Benchmark for C6H3OP (Pnma)

### Volume
| source | value | notes |
|---|---|---|
| r2SCAN+rVV10 | 13.49 Å³/atom | calculated |
| expt. | 14.24 Å³/atom | 100 K, diffraction |